{"formula": "InSnBi", "case": "(100) film, about 9 Å thick, with Hg for the outermost In", "xc": "GGA-PBEsol", "calculated band gap [eV]": 0.0}
{"formula": "Zn2Sn2As3Sb", "sg": "C2", "xc": "HISS", "calculated widest gap near the Fermi level [eV]": 0.881, "calculated gap between filled and empty levels [eV]": 0.881}
{"formula": "Sr2MgAu4Ge3", "sg": "C222", "case": "Sn substituting for Ge (4-fold site), 1 in 9", "xc": "MS-B86bl", "density of states within about 0.4 eV of the Fermi level [states/eV per atom]": 0.401}
{"formula": "Nb5Ir7", "sg": "Pmm2", "case": "neutral Nb vacancy (site 1 of 3), 24-atom cell", "xc": "r2SCAN+SOC", "density of states within about 0.4 eV of the Fermi level [states/eV per atom]": 0.743}
{"formula": "InGa3Al4As8", "sg": "C2", "case": "neutral Al vacancy (site 1 of 3), 32-atom cell", "xc": "HSE", "calculated widest gap near the Fermi level [eV]": 0.964, "calculated gap between filled and empty levels [eV]": 0.000}
{"formula": "fergusonite YNbO4", "sg": "C2/c", "case": "Li substituting for Nb, 1 in 8", "xc": "r2SCAN+D3(BJ)", "calculated widest gap near the Fermi level [eV]": 2.539, "calculated gap between filled and empty levels [eV]": 1.311, "expt.": "undoped YNbO4 (monoclinic fergusonite, C2/c): band gap 4.56 eV (powder, 300 K, diffuse reflectance)"}
{"formula": "CoSi2WZr", "sg": "I-4m2", "xc": "BEEF-vdW", "density of states within about 0.2 eV of the Fermi level [states/eV per atom]": 0.857, "spin polarisation near the Fermi level [%]": -29.87, "largest spin moment on one atom [μB]": 0.925}
{"formula": "Ti3MoC3N", "sg": "R3m", "case": "O substituting for C (site 1 of 3), 1 in 12", "xc": "r²SCAN", "substitution energy [eV]": -3.4}
{"formula": "MgSr2Zn", "sg": "R3m", "xc": "HSE", "calculated band gap [eV]": 0.0}
{"formula": "CaLaS2", "sg": "P4/mmm", "xc": "GGA-PBEsol", "elastic constant C13 [GPa]": 22.94, "elastic constant C33 [GPa]": 177.7, "elastic constant C44 [GPa]": 29.10, "Poisson's ratio (Hill average)": 0.257, "longitudinal speed of sound in a polycrystal [km/s]": 5.617, "transverse speed of sound in a polycrystal [km/s]": 3.211}
{"formula": "Cl2FFeK", "sg": "P4/mmm", "case": "Ba-for-K substitution (Ba_K), 1 in 6", "xc": "r²SCAN", "remark": "doubtful", "net spin moment of the cell [μB]": 0.000, "largest spin moment on one atom [μB]": 3.418}
{"formula": "BrF3K2Pd", "sg": "Amm2", "xc": "GGA-PBEsol", "shear modulus (Hill average) [GPa]": 10.15, "Young's modulus (Hill average) [GPa]": 26.32, "Poisson's ratio (Hill average)": 0.297, "longitudinal speed of sound in a polycrystal [km/s]": 3.035, "transverse speed of sound in a polycrystal [km/s]": 1.631}
{"formula": "Pt5Ti3", "sg": "P4/mmm", "xc": "GGA-PBEsol", "volume [Å³/atom]": 15, "expt.": "Pt5Ti3 (Ibam): volume 15.21 Å³/atom (diffraction)"}
{"formula": "U3Fe2PtGa3", "sg": "P3", "case": "Au substituting for Fe (next to 6 Ga and 3 U), 1 in 6", "xc": "GGA-PBEsol", "remark": "doubtful", "lattice constant a [Å]": 6.647, "lattice constant c [Å]": 4.014, "mean distance from the doped site to its 9 nearest neighbours [Å]": 2.737, "change in volume per atom [%]": 2.840}
{"formula": "WTi3Mo2C6", "sg": "C2/m", "case": "(100) surface, 9.2 Å film", "xc": "GGA-PBEsol", "calculated band gap [eV]": 0.0}
{"formula": "Ga6Te3SeS2", "sg": "Cm", "xc": "rVV10", "hole mass (harmonic mean over directions) [m_e]": 0.277, "shear modulus (Hill average) [GPa]": 13.89, "Young's modulus (Hill average) [GPa]": 35.15, "Poisson's ratio (Hill average)": 0.265}
{"formula": "BaSnO3", "sg": "Imma", "case": "Rb substituting for Ba, 1 in 6", "xc": "GGA-PBEsol", "substitution energy [eV]": 4.7}
{"formula": "Nb5Ru", "sg": "P4/mmm", "case": "(110) surface plane, 6.8 Å film", "xc": "HSE", "remark": "doubtful: it includes the strain energy of another functional's geometry", "surface energy [J/m2]": 2.6}
{"formula": "Mg6LaSc", "sg": "P4/mmm", "case": "W substituting for Sc, 1 in 4", "xc": "r2SCAN+rVV10+SOC", "density of states within about 0.4 eV of the Fermi level [states/eV per atom]": 0.568}
{"formula": "MgS3Zn2", "sg": "P31m", "case": "neutral S vacancy (V_S) (next to 2 Mg and 2 Zn), 36-atom cell", "xc": "DD-RSH-CAM", "calculated widest gap near the Fermi level [eV]": 3.931, "calculated gap between filled and empty levels [eV]": 3.931}
{"formula": "BaCl6InLi", "sg": "P312", "case": "(11-20) surface plane, 9.9 Å film", "xc": "r²SCAN", "surface energy [J/m2]": 0.3}
{"formula": "L12 AgPt3", "case": "Sr-for-Ag substitution (Sr_Ag), 1 in 8", "xc": "HSE", "density of states within about 0.4 eV of the Fermi level [states/eV per atom]": 0.666}
{"formula": "AlCCr2", "sg": "R-3m", "xc": "GGA-PBEsol", "calculated band gap [eV]": 0.0, "expt.": "AlCCr2 (MAX phase): band gap 0 eV (metallic, no gap)"}
{"formula": "HfW2TiO8", "sg": "Cmm2", "xc": "rSCAN", "density of states within about 0.4 eV of the Fermi level [states/eV per atom]": 0.337}